Calculations on NbAs2 in C2/m with PBE0 (remark: doubtful) yield a calculated Eg of 0.53 eV. Measurements on NbAs2 (C2/m) find a band gap of 0 eV (a metal, no gap).

Calculations on NbSn in I4/mmm with SevenNet-0 (machine-learned potential) yield an average volume per atom of 23.5 Å³/atom.

Calculations on Ti6CrNi5 in Cmmm with DFT-HSE06 yield a calculated Eg of 0.00 eV.

Calculations on CrMnPt6 in P4/mmm (+2% biaxial strain in the (110) plane) with r²SCAN-L yield a DOS near EF (about ±0.2 eV) of 1.161 states/eV per atom, a spin polarization P close to the Fermi level of 40.72 % and a maximum spin magnetic moment on a single atom of 3.982 μB.